compound  space group  case  functional  remark  result  expt.
NaAg2GaCl6  R3  -  PBEsol  -  mean atomic volume 22.3 Å³/atom  -
AlCuN  P4/nmm  at 12 GPa  PBEsol  -  average DOS within approximately ±0.2 eV of the Fermi level 0.096 states/eV per atom  -
InGa2Al2N5  Cm  -  r2SCAN  -  calculated minimum vertical band gap 2.059 eV  -
VTlCs<sub>2</sub>Se<sub>4</sub>  I-42m, #121  -  MACE-MPA-0+D3(BJ) (machine-learned potential)  without LO-TO splitting  highest optical phonon frequency at Γ 362 cm^-1  -
ZnCuRu<sub>2</sub>  P4mm, #99  -  PBEsol  -  average DOS within approximately ±0.2 eV of the Fermi level 0.493 states/eV per atom; Fermi velocity averaged over the Fermi surface 4.468 10⁵ m/s; Hill shear modulus 107.9 GPa; E<sub>Hill</sub> 276.7 GPa; C11 384.6 GPa; C12 111.5 GPa  -
AlB2-type scandium diboride  -  -1.5% uniaxial deformation along [0001]  HSE06  -  mean atomic volume 9.9 Å³/atom  unstrained ScB2 (P6/mmm): volume 10.08 Å³/atom (diffraction)
HgAg<sub>2</sub>SiO<sub>4</sub>  Pmn2<sub>1</sub>, #31  -  LC-ωPBE  -  calculated band gap E<sub>g</sub> 6.67 eV  -
Ga2BP3  I-4m2  -  PBEsol  -  shear sound speed (polycrystalline) 4.145 km s⁻¹; θ<sub>D</sub> from the mean sound velocity 532.3 K  -
PtLaSb  I4<sub>1</sub>md, #109  -  LDA  doubtful: it includes the strain energy of another functional's geometry  heat of formation -1.11 eV atom⁻¹  -
Ta2CoRu5  I4/mmm  at 6 GPa  OFR2  -  mean atomic volume 13.7 Å³/atom  -
RuWTaTi  P4mm, #99  -  optB88-vdW  -  average DOS within approximately ±0.2 eV of the Fermi level 0.652 states/eV per atom; Fermi velocity averaged over the Fermi surface 4.354 10⁵ m/s  -
ZnNaP  P6<sub>3</sub>/mmc, #194  -  MACE-MPA-0 (machine-learned potential)  -  K<sub>0</sub> 44 GPa  -
Li<sub>4</sub>Rb<sub>4</sub>TeSe<sub>3</sub>  I4mm, #107  -  r2SCAN  -  mean atomic volume 28.1 Å³/atom  -
Pt<sub>5</sub>PdCo<sub>2</sub>  I4/mmm, #139  -  r2SCAN+rVV10  -  average DOS within approximately ±0.4 eV of the Fermi level 0.807 states/eV per atom; DOS spin polarization near E<sub>F</sub> -22.59 %; maximum atom-resolved spin moment 2.267 μB  -
SnSr<sub>2</sub>O<sub>2</sub>SeS  Cm, #8  -  HSE06  -  calculated minimum vertical band gap 3.104 eV  -
ZnMoB<sub>4</sub>  Immm, #71  -  PBEsol  -  mean atomic volume 8.7 Å³/atom  -
calcium telluride  Pm-3m, #221  at p = 1.5 GPa  r2SCAN  -  calculated minimum vertical band gap 0.173 eV  -
trigonal HfZrTiS6  P3m1  +0.75% axial strain in the [11-20] direction  HSE06+D3(BJ)  doubtful  calculated band gap E<sub>g</sub> 0.93 eV  -
Ga<sub>3</sub>AlPBi<sub>2</sub>As  Pmm2, #25  -  r2SCAN  -  mean atomic volume 26.4 Å³/atom  -
HfSiC2  Pmc21  -1.2% biaxial strain in the (001) plane  r2SCAN  -  energy difference ΔE with respect to the unstrained lattice 3.780 meV/atom; mean biaxial stress (tension positive) -3.906 GPa  -
Mg<sub>3</sub>Se<sub>2</sub>Te  Imm2, #44  -  SevenNet-0 (machine-learned potential)  -  heat of formation -1.12 eV atom⁻¹  -
TaMo4  I4/m  +3.6% biaxial strain in the (001) plane  EAM (force field)  -  lowest zone-centre optic mode frequency (negative when imaginary) 127.0 cm^-1  -
Al<sub>3</sub>GaP<sub>3</sub>Sb  R3m, #160  -  r2SCAN+D3(BJ)  -  direction-averaged hole mass m<sub>h</sub> (harmonic mean) 0.279 m_e  -
Pd<sub>5</sub>Mg  Cmmm, #65  (001) in-plane biaxial strain of +2.4%, no out-of-plane cell relaxation  r2SCAN  -  lowest zone-centre optic mode frequency (negative when imaginary) 105.1 cm^-1  -